Sr₃CoIrO₆ in R3̄c, +4.5% (0001) biaxial strain, out-of-plane dimension fixed by GGA-PBEsol => average DOS within approximately ±0.4 eV of the Fermi level 0.481 states/eV per atom, DOS spin polarization near E_F -58.99 %, largest local magnetic moment (spin contribution) 2.599 μ_B, E_strain 41.82 meV per atom, mean biaxial stress (tension positive) 10.43 GPa; vs measured: unstrained Sr3CoIrO6 (R-3c): ordered moment 3.6 μB (for Co, 4 K, neutron powder diffraction)
BiSbS₃ in R3m by GGA-PBEsol => mean atomic volume 22.5 A^3/atom
hexagonal WC in P-6m2, on the lattice of WN by MACE-MPA-0 (machine-learned potential) => G_H 286.2 GPa, modulus of elasticity (Hill average) 739.6 GPa, elastic stiffness constant C11 995.4 GPa, elastic stiffness constant C12 421.5 GPa, elastic stiffness constant C13 371.0 GPa, elastic stiffness constant C33 1021 GPa; vs measured: unstrained WC (P-6m2): Young's modulus 703 GPa (298 K), C11 720 GPa (single crystal), C12 254 GPa (single crystal), C13 267 GPa (single crystal), C33 972 GPa (single crystal); unstrained WC (hexagonal, P-6m2): shear modulus 282 GPa
LaMnZn2 in P4/mmm by RPBE => average DOS within approximately ±0.2 eV of the Fermi level 0.760 states/eV per atom, avg. Fermi velocity v_F 3.809 10⁵ m/s, DOS spin polarization near E_F -12.94 %, largest local magnetic moment (spin contribution) 3.397 μ_B
PtNi3GeSi3 in Pm, +3% uniaxial strain along [100], other dimensions held by GGA-PBEsol => mean nearest-neighbour (NN) spacing 2.338 Å, shortest Ge–X distance (X in the first shell) 2.378 Å, maximum distance from Ge to its first-shell neighbors 2.588 Å
TiO₂ (titanium dioxide) in P3₂21 by GGA-PBEsol (remark: without LO-TO splitting) => highest-frequency Γ mode without LO–TO splitting 975 cm^-1; vs measured: TiO2 (rutile, P42/mnm): highest zone-centre phonon 826 cm⁻¹ (single crystal, B2g mode)
ZrCr₃N₄ in Cmmm by PET-OMat-S (machine-learned potential) (remark: not the ground state; without LO-TO splitting) => highest-frequency Γ mode without LO–TO splitting 604 cm^-1
beta-HGaO₂ by GW (G₀W₀@PBE) => calculated energy band gap 5.45 eV; vs measured: HGaO2 (Pnma): band gap 4.9 eV (nanostructure, UV-vis absorption)
HfWVC₃ in P3m1 by GGA-PBEsol => average DOS within approximately ±0.2 eV of the Fermi level 0.467 states/eV per atom
In₃Ga₂AlP₆ in P3m1 by GGA-PBEsol => enthalpy of formation -0.30 eV per atom
rutile germanium dioxide in P4₂/mnm by HSE06 hybrid DFT => calculated energy band gap 3.08 eV; vs measured: band gap 4.68 eV (rutile)
CoAlO₃ in R3̄ by MS2 (remark: doubtful) => reciprocal of the direction-averaged inverse hole effective mass 3.881 m₀